DFT results

Al3P2As (P-4m2) | r2SCAN meta-GGA | lattice parameter along the a axis: 3.922 Å | cell length c: 16.61 Å
MgCN2 (P6_3/mmc), B at the C position, B doping level: 25% | r2SCAN meta-GGA | lattice parameter along the a axis: 3.244 Å | cell length c: 9.581 Å | avg. dopant–NN distance (2 neighbors): 1.326 Å | relative change in volume per atom: 0.517 %
Ir3Si (I4/mcm), Rh at the Ir position (13-fold site), Rh doping level: 16.7% | r2SCAN meta-GGA | lattice parameter along the a axis: 5.230 Å | cell length c: 7.979 Å | avg. dopant–NN distance (13 neighbors): 2.735 Å | relative change in volume per atom: -0.545 %
rhombohedral Bi2Se3 (R-3m) | r²SCAN+rVV10 | lattice parameter along the a axis: 4.144 Å | cell length c: 29.26 Å [lab value: a = 4.14 Å]
K3NaFe2O8 (P-3m1), Os substituting for Fe, 1 in 4 | r2SCAN meta-GGA | lattice parameter along the a axis: 5.817 Å | cell length c: 7.534 Å | avg. dopant–NN distance (4 neighbors): 1.781 Å | relative change in volume per atom: 2.313 %
Sc2ZrS3 (P6_3/mmc), Hf at the Zr position, site fraction 1/6 | r2SCAN meta-GGA | lattice parameter along the a axis: 3.595 Å | cell length c: 18.97 Å | avg. dopant–NN distance (6 neighbors): 2.613 Å | relative change in volume per atom: -0.251 %
chalcopyrite AgGaSe2, Te at the Se position, site fraction 1/16 | r2SCAN meta-GGA | lattice parameter along the a axis: 6.042 Å | cell length c: 11.06 Å | avg. dopant–NN distance (4 neighbors): 2.677 Å | relative change in volume per atom: 1.413 %
Al3BP3As (Pmm2), C substituting for As, 1 in 4 | r2SCAN meta-GGA | lattice parameter along the a axis: 3.653 Å | b-axis lattice constant: 7.412 Å | cell length c: 5.288 Å | avg. dopant–NN distance (4 neighbors): 1.972 Å | relative change in volume per atom: -3.947 %
Sc2RuAgC (P4/mmm), N at the C position, site fraction 1/6 | r2SCAN meta-GGA | lattice parameter along the a axis: 4.564 Å | cell length c: 3.868 Å | avg. dopant–NN distance (2 neighbors): 1.979 Å | relative change in volume per atom: -0.650 %
LaCuRuGe2 (F222) | r2SCAN meta-GGA | lattice parameter along the a axis: 5.906 Å | b-axis lattice constant: 5.909 Å | cell length c: 10.64 Å | theoretical density: 8.028 g cm⁻³ | average nearest-neighbour interatomic distance: 2.614 Å | average distance from Cu to its 4 nearest neighbors: 2.453 Å
W2SnS4Se2 (P1) | r²SCAN+rVV10 | lattice parameter along the a axis: 3.330 Å | b-axis lattice constant: 6.569 Å | cell length c: 9.100 Å
rock-salt CdS (Fm-3m) | r2SCAN meta-GGA | lattice parameter along the a axis: 5.460 Å | theoretical density: 5.897 g cm⁻³ | average nearest-neighbour interatomic distance: 2.730 Å | average distance from Cd to its 6 nearest neighbors: 2.730 Å [lab value: a = 5.464 Å (powder); CdS (P63mc): density 4.87 g/cm³]
Mo3Al2C (P4_132), P at the C position, site fraction 1/4 | r2SCAN meta-GGA | lattice parameter along the a axis: 6.945 Å | avg. dopant–NN distance (6 neighbors): 2.360 Å | relative change in volume per atom: 4.109 %
Sr2Zn6Ga3 (P-62m) | r2SCAN meta-GGA | lattice parameter along the a axis: 7.762 Å | cell length c: 4.249 Å | theoretical density: 5.818 g cm⁻³ | average nearest-neighbour interatomic distance: 2.676 Å | min. internuclear distance: 2.520 Å
SrHfP2 (R3m), Ge at the P position (6-fold site), site fraction 1/14 | r2SCAN meta-GGA | lattice parameter along the a axis: 3.888 Å | cell length c: 21.22 Å | avg. dopant–NN distance (6 neighbors): 2.873 Å | relative change in volume per atom: 0.644 %
Ti3W2Rh (P4/mmm) | r2SCAN meta-GGA | lattice parameter along the a axis: 3.125 Å | cell length c: 9.514 Å | theoretical density: 10.98 g cm⁻³ | average nearest-neighbour interatomic distance: 2.717 Å | average distance from W to its 8 nearest neighbors: 2.724 Å
Au3Cu (Pm-3m), Mo at the Au position, site fraction 1/24 | r2SCAN meta-GGA | lattice parameter along the a axis: 4.013 Å | avg. dopant–NN distance (12 neighbors): 2.816 Å | relative change in volume per atom: 0.035 %
Y3Sb2Se (P-3m1) | r2SCAN meta-GGA | lattice parameter along the a axis: 4.296 Å | cell length c: 10.48 Å
InSiTe3 (P-31m), W at the Si position, site fraction 1/6 | r²SCAN+rVV10 | lattice parameter along the a axis: 7.143 Å | cell length c: 6.840 Å | avg. dopant–NN distance (4 neighbors): 2.585 Å | relative change in volume per atom: -3.708 %
Zn5SeTe4 (Cm) | r2SCAN meta-GGA | lattice parameter along the a axis: 14.12 Å | b-axis lattice constant: 4.267 Å | cell length c: 10.43 Å
Y3Ta6ON11 (Cm), far pair | r2SCAN meta-GGA | lattice parameter along the a axis: 10.13 Å | b-axis lattice constant: 9.392 Å | cell length c: 10.35 Å | d_min(O–O): 4.843 Å
InGa2Al2P5 (I-4m2), Cd at the Ga position, site fraction 1/6 | r2SCAN meta-GGA | lattice parameter along the a axis: 3.930 Å | cell length c: 28.10 Å | avg. dopant–NN distance (4 neighbors): 2.529 Å | relative change in volume per atom: 1.393 %
Ba2Zn4InGe3 (P-4m2), Cd substituting for In, 1 in 4 | r2SCAN meta-GGA | lattice parameter along the a axis: 4.526 Å | cell length c: 10.92 Å | avg. dopant–NN distance (4 neighbors): 2.744 Å | relative change in volume per atom: -0.063 %
BaTiAs2O8 (P-3), Sn at the As position, site fraction 1/6 | r2SCAN meta-GGA | lattice parameter along the a axis: 5.185 Å | cell length c: 7.522 Å | avg. dopant–NN distance (4 neighbors): 1.943 Å | relative change in volume per atom: 1.441 %